First-principles data

BaH$_2$TeO$_2$F$_4$ [Pmn2$_1$] / HISS / calculated band gap 7.2 eV; vs lab value: optical gap = 5.9 eV
(1 0 0)-oriented Mo$_3$W$_4$Ta$_4$ surface [C2/m], 14.3 Å thick layer / r²SCAN / workfunction 3.8 eV
NbNiGe [Pnma] / SevenNet-0 (machine-learned potential) / volume per atom 15 A^3/atom
W$_2$CuYO$_8$ [P$\bar{1}$] / GW (G₀W₀@r2SCAN) / energy at which optical absorption first reaches 10 per micrometre 2.883 eV / reflectance at 589 nm 17.31 % / refractive index n (λ = 589 nm) 2.425 / imaginary refractive index (589 nm) 0.000 / refractive index n (λ = 193 nm) 2.649 / imaginary refractive index (193 nm) 1.311